First-principles data

We ran PBE0@PBE on ordered K0.5Li0.5O4I (R-3m, no. 166) (under an applied pressure of 5 GPa) and found that its calculated minimum direct energy gap is 4.665 eV.
When NbTaO5 (Pmn2_1, no. 31) (uniaxially strained by -3% along [001]) is calculated with DFT-PBEsol, the volume is 13.7 Å³/atom.
When TlNaH2O2 (Pm) is calculated with PBE+D3(BJ), the calculated minimum direct energy gap is 2.378 eV.
We ran GFN1-xTB (tight binding) on Ga3InN3Sb (P3m1, no. 156) (-2.4% equibiaxial strain in (0001), other strain components zero) and found that its E_strained − E_unstrained is 13.42 meV atom⁻¹ and its average of the two in-plane principal stresses (tension taken as positive) is -6.360 GPa.
We ran DFT-PBEsol on Co3MgO4 (P3m1, no. 156) and found that its density of states within about 0.2 eV of the Fermi energy is 0.896 states/eV per atom and its maximum site-projected spin moment is 2.482 μ_B.
We ran DFT-PBE on Ni2MnGe2 (Cmcm, no. 63) and found that its longest Ni bond length in the first coordination shell is 2.769 Å.
When TaNaSO2 (P4/mmm, no. 123) (-2% isotropic strain within the (110) plane) is calculated with DFT (LDA), the volume is 14.5 Å³/atom.
When CuPd3 (I4/mmm, no. 139) is calculated with EAM (force field), the G_H is 49.38 GPa, the isotropic Young's modulus in the Voigt–Reuss–Hill (VRH) scheme is 135.7 GPa, the c11 is 213.2 GPa, the c12 is 161.2 GPa, the c13 is 161.4 GPa and the c33 is 216.3 GPa.
We ran DFT-PBE on ordered NiZnP0.5As0.5 (P4mm, no. 99) and found that its calculated energy band gap is 0.00 eV.
When HfTaSiGe (Pmn21) is calculated with PET-OMat-S (machine-learned potential) (remark: without LO-TO splitting), the highest Γ-point phonon frequency is 398 cm⁻¹.
When NiRuGe2 (P4/mmm, no. 123) is calculated with SevenNet-l3i5 (machine-learned potential), the frequency of the lowest Γ-point optical mode (negative values denote imaginary frequencies) is 93.30 cm⁻¹.
When PtCoMn (I4mm, no. 107) is calculated with DFT-PBEsol, the maximum site-projected spin moment is 2.860 μ_B.
When ordered Zn0.5Cd0.5Sc2Se4 (C2, no. 5) is calculated with PET-MAD-S 1.6 (machine-learned potential) (remark: without LO-TO splitting), the highest Γ-point phonon frequency is 295 cm⁻¹.
We ran vdW-DF-C09 on Cu2InGaO4 (P-3m1) and found that its volume is 12.5 Å³/atom.
When MnCo3 (Pm-3m) is calculated with DFT-PBEsol (remark: not the ground state; doubtful), the density of states within about 0.2 eV of the Fermi energy is 1.919 states/eV per atom, the average Fermi velocity is 2.215 10⁵ m/s and the energy relative to the Pmmm phase is 44.51 meV atom⁻¹.
When ZnNiLa2Sb4 (P-4m2, no. 115) is calculated with MACE-MPA-0 (machine-learned potential) (remark: without LO-TO splitting), the highest Γ-point phonon frequency is 172 cm⁻¹.
We ran DFT-PBE on CdS (P6_3/mmc, no. 194) and found that its volume is 21.1 Å³/atom. When CdS (F-43m) is measured, the volume is 24.81 Å³/atom (diffraction).
We ran HSE03+SOC on ordered Al0.5Ga0.5Sb (P4/mmm, no. 123) and found that its calculated energy band gap is 0.00 eV.
When Al2NiTi (Fm-3m, no. 225) is calculated with DFT-PBEsol, the density of states within about 0.2 eV of the Fermi energy is 1.064 states/eV per atom, the average Fermi velocity is 2.013 10⁵ m/s and the maximum site-projected spin moment is 0.000 μ_B.
When a sheet of PbI2 is calculated with DFT-PBE, the frequency of the lowest Γ-point optical mode (negative values denote imaginary frequencies) is 56.04 cm⁻¹.
When ordered Mg0.25Zn0.75O (R3m, no. 160) (-1% isotropic strain within the (10-10) plane) is calculated with rigid-ion Morse (force field), the volume is 11.7 Å³/atom.
When Pb2CuO2Br (R-3m) is calculated with PBEsol+U, the conduction-band effective mass is 0.56 m_0.
When MgZn7O8 (P3m1) (-2% biaxial strain in the (0001) plane) is calculated with PET-OMAD-S (machine-learned potential), the E_strained − E_unstrained is 6.378 meV atom⁻¹ and the average of the two in-plane principal stresses (tension taken as positive) is -4.318 GPa.
We ran DFT-PBE on Sb2CS (R3m, no. 160) and found that its frequency of the lowest Γ-point optical mode (negative values denote imaginary frequencies) is 30.80 cm⁻¹.